Simulation summary

Compound	Space group	Case	Functional	Remark	Result	lab value
YNbO$_4$	P$\bar{4}$m2	-	AM05	-	V/N 11.3 Å³/atom	YNbO4 (C2/c): volume = 12.36 Å³/atom (diffraction)
Mg$_2$ZnO$_3$	P$\bar{3}$m1	+0.8% uniaxial strain along [1-100]	HSE06@PBE	-	calculated E$_g$^dir 5.073 eV	-
SnGeO$_4$	Cmmm	+0.5% uniaxial strain along [100]	PBE	-	V/N 11.2 Å³/atom	-
Hg$_2$SSe	Cc	-	HSE06+D3(BJ)	doubtful: it includes the strain energy of another functional's geometry	relative energy E$_{rel}$ (reference: Pmc21 ordering) 2.514 meV per atom	-
WVMo$_2$O$_8$	Pmmm	-	r²SCAN	-	DOS within ~0.4 eV of E$_F$ 0.389 states/eV per atom; spin polarization ratio near the Fermi energy 22.02 %	-
TiZr2O6	P-3m1	-	PBEsol	-	heat of formation -3.28 eV/atom	-
ZnGeTi$_2$O$_6$	R3	-2% biaxial strain in the (0001) plane	PBEsol	-	hole eff. mass (directional harmonic avg.) 4.249 m_0	-
Si6C4SnGe	P1	-	PBEsol	doubtful: it relaxed to a cell whose proportions differ from the given one's by over 8%	DOS within ~0.4 eV of E$_F$ 0.202 states/eV per atom	-
SnSi$_7$C$_8$	Cm	+1.5% shear strain between [001] and [010]	GFN1-xTB (tight binding)	-	hole eff. mass (directional harmonic avg.) 1.167 m_0; strain energy per atom 1.013 meV per atom; shear component of the stress tensor 1.882 GPa	-
LiCoZr2F11	C2/m	-	r²SCAN	-	net magnetic moment μ 0.20 μB/atom	-
C	Fmmm	+1% uniaxial strain along [100]	HSE06	-	calculated E$_{gap}$ 0.00 eV	unstrained C (phase not stated): band gap = 5.5 eV (293 K, insulating carbon)
Pb$_6$S$_3$SeTe$_2$	P2/m	+3% biaxial strain in the (001) plane	PBE	-	V/N 31.2 Å³/atom	-
LaYAl2O6	R32	+3.6% uniaxial strain along [11-20]	PBEsol	doubtful: two programs disagree under PBEsol	electron band mass 1.24 m_0	-
Al$_4$Sb$_3$P	P$\bar{4}$3m	+3% uniaxial strain along [111]	PBE+D3	-	calculated E$_g$^dir 0.825 eV	-
BaY$_2$MnO$_5$	Immm	-	PBE	-	DOS within ~0.2 eV of E$_F$ 0.218 states/eV per atom; spin polarization ratio near the Fermi energy -46.08 %; maximum spin magnetic moment on a single atom 3.810 Bohr magnetons	-
La$_4$Fe$_3$O$_{10}$	I4/mmm	-	PBE+U	-	V/N 13.1 Å³/atom	-